How well do first-principles methods describe C10H12N4O5S (P1)?

Volume: calculated: rVV10 9.3 Å³/atom; MACE-MPA-0+D3(BJ) (machine-learned potential) 10.16 Å³/atom; r²SCAN+D3(BJ) 9.229 Å³/atom; r²SCAN+rVV10 9.14 Å³/atom; HSE06+D3 9.339 Å³/atom | expt.: 9.57 Å³/atom (293 K, diffraction)